Computed values

Within DFT (PBE), Zn₅CdO₆ (space group P3m1, no. 156) (+1% biaxial strain parallel to (0001), zero out-of-plane strain) (remark: doubtful: the gap is so narrow that the bands may be inverted) is found to have a harmonic average of the effective mass of holes over crystal directions of 0.307 m₀.

Within r2SCAN meta-GGA, AuSr₂P (space group Cmcm, no. 63) is found to have a D_calc of 5.328 g/cm3, an average nearest-neighbor distance ⟨d_NN⟩ of 3.037 Å, a lattice constant a of 4.278 Å, a unit cell dimension b of 20.04 Å, a lattice parameter c of 5.863 Å and an average distance from the P site to its 6 nearest neighbors of 2.991 Å.

Within DFT (PBEsol), AgPd3Zn4 (space group R-3m) (at 2 GPa) is found to have a cell volume per atom of 14.2 Å³/atom.

Within DFT (PBEsol), FeB-type zirconium monosilicide is found to have a longest Si bond length in the first coordination shell of 2.903 Å.

SbNiS₃ (space group C2/m, no. 12) (under 4.5 GPa pressure) was studied in DFT-LDA, where its density of states within about 0.2 eV of the Fermi energy equals 0.470 states/eV per atom.

Zn₃La₂Sb₄ (space group P-43m, no. 215) (under 1 GPa pressure) was studied in SevenNet-l3i5 (machine-learned potential), where its cell volume per atom equals 35.6 Å³/atom.

tetragonal LiH₂N (biaxially strained by -4.5% in the (110) plane) was studied in r2SCAN meta-GGA, where its conduction-band effective mass equals 0.56 m₀.

Within DFT (PBEsol), W₃Ta₄ZrC₈ (space group R3m, no. 160) (biaxially strained by -0.8% in the (0001) plane) is found to have a lattice constant a of 3.111 Å, a lattice parameter c of 61.85 Å, a D_calc of 14.06 g/cm3, an average nearest-neighbor distance ⟨d_NN⟩ of 2.193 Å, a shortest W nearest-neighbour distance of 2.159 Å and a longest W bond length in the first coordination shell of 2.210 Å.

A freestanding sheet of ordered SnS₀.₅Se₁.₅ was studied in PBE0@PBE, where its calculated smallest direct gap equals 2.224 eV.

Experimentally, SiO2 (amorphous) at ambient pressure has an electronic permittivity of 2.25. stishovite (silica) (space group P4₂/mnm, no. 136) (under 4 GPa pressure) was studied in DFT (PBEsol), where its lowest Γ-point phonon frequency excluding acoustic modes (imaginary reported as negative) equals 211.6 cm^-1 and its direction-averaged optical dielectric constant equals 3.462.

MnFePt (space group I4mm) was studied in DFT (PBEsol), where its total magnetic moment per atom equals 0.00 μB per atom.

Within DFT (PBEsol), Mg2OsH6 (space group Fm-3m) (-1.5% biaxial strain in the (111) plane) is found to have a cell volume per atom of 7.9 Å³/atom.

Cd5HgTe6 (space group P-3m1) was studied in DFT (PBEsol), where its cell volume per atom equals 27.1 Å³/atom.

In the lab, unstrained CdTe (F-43m) shows a band gap of 1.45 eV (bulk). Within HSE06@PBE, cinnabar cadmium telluride (lattice fixed to that of HgTe) is found to have a calculated smallest direct gap of 0.929 eV.

Within DFT (PBEsol), CoNi2Pt (space group P2/m) (on the lattice of CoNi2Cu) is found to have a calculated energy band gap of 0.00 eV.

In experiments on HfO2 (phase not stated), the density is 10.2 g/cm³. ferroelectric orthorhombic hafnium oxide was studied in DFT (PBEsol), where its lattice constant a equals 5.205 Å, its unit cell dimension b equals 4.998 Å, its lattice parameter c equals 5.021 Å, its D_calc equals 10.70 g/cm3, its average nearest-neighbor distance ⟨d_NN⟩ equals 2.054 Å and its shortest O nearest-neighbour distance equals 2.026 Å.

When Ge0.25Si0.75 (diamond-type random alloy, Fd-3m) is measured, the highest zone-centre phonon is 502 cm⁻¹ (film, 300 K, Raman scattering). Within GFN1-xTB (tight binding), ordered Ge₀.₂₅Si₀.₇₅ (space group P-4m2, no. 115) (biaxially strained by +2.4% in the (100) plane) (remark: without LO-TO splitting) is found to have a highest-frequency Γ mode without LO–TO splitting of 418 cm^-1.

Within DFT (PBEsol), MgPbSe₂ (space group R-3m, no. 166) is found to have a cell volume per atom of 24.3 Å³/atom.

Within DFT-LDA, ordered Ga₀.₅Al₀.₅Sb (space group P-4m2, no. 115) is found to have a Voigt–Reuss–Hill shear modulus of 31.73 GPa, a Hill-averaged Young's modulus of 80.02 GPa, an elastic stiffness c11 of 104.0 GPa, an elastic stiffness c12 of 22.36 GPa and an elastic stiffness c13 of 41.04 GPa.

ilmenite-type MnNiO3 (space group R-3) (-2.4% biaxial strain in the (11-20) plane, other dimensions held) was studied in PBE+U (remark: doubtful), where its harmonic average of the effective mass of holes over crystal directions equals 1.328 m₀.

NiPtSi₂ (space group Cc, no. 9) was studied in r2SCAN meta-GGA, where its density of states within about 0.4 eV of the Fermi energy equals 0.252 states/eV per atom.

Within optB88-vdW, PbSiGe₂ (space group Ima2, no. 46) (ordered, space group Ima2) (remark: doubtful: it includes the strain energy of another functional's geometry) is found to have an energy relative to the P-4m2 ordering of 9.661 meV atom⁻¹.

ordered Ge₀.₅Si₀.₅O₂ (space group Cmmm, no. 65) was studied in mBJ, where its calculated energy band gap equals 4.78 eV.

Within rigid-ion Morse (force field), TiMg₄SiO₈ (space group P3m1, no. 156) is found to have a cell volume per atom of 11.3 Å³/atom.

Within DFT (PBEsol), AlNbO4 (space group Pnc2) (-2.25% biaxial strain in the (100) plane) is found to have a lowest Γ-point phonon frequency excluding acoustic modes (imaginary reported as negative) of 143.9 cm^-1.

ordered Cd₀.₂Hg₀.₈S (space group Imm2, no. 44) was studied in Stillinger-Weber (force field) (remark: without LO-TO splitting), where its highest-frequency Γ mode without LO–TO splitting equals 360 cm^-1.

Within PBE+D3(BJ), AlBNP (space group P-6m2) (+3% shear strain between [1-100] and [11-20]) is found to have a calculated energy band gap of 0.55 eV.

Within DFT (PBE), MgHg3S4 (space group Amm2) (remark: doubtful) is found to have a cell volume per atom of 25.9 Å³/atom.

Within LDA (VWN), a freestanding sheet of ZrSe₂ (zirconium diselenide) is found to have a harmonic average of the effective mass of holes over crystal directions of 0.159 m₀.

MoVTe2Se2 (space group P3m1) (+1% biaxial strain in the (0001) plane) was studied in rev-vdW-DF2, where its strain along the (0001) plane normal equals -0.597 %.

SnTiPb₂O₆ (space group P4mm, no. 99) (biaxially strained by -1% in the (001) plane) was studied in DFT (PBEsol), where its lattice constant a equals 3.949 Å, its lattice parameter c equals 8.327 Å, its D_calc equals 8.656 g/cm3, its average nearest-neighbor distance ⟨d_NN⟩ equals 2.065 Å, its shortest O nearest-neighbour distance equals 1.805 Å and its longest O bond length in the first coordination shell equals 2.194 Å.

TiPbY₂O₆ (space group R32, no. 155) (lattice fixed to that of Y₂PbZrO₆) was studied in DFT (PBEsol), where its average nearest-neighbor distance ⟨d_NN⟩ equals 2.043 Å and its average distance from the Ti site to its 3 nearest neighbors equals 1.821 Å.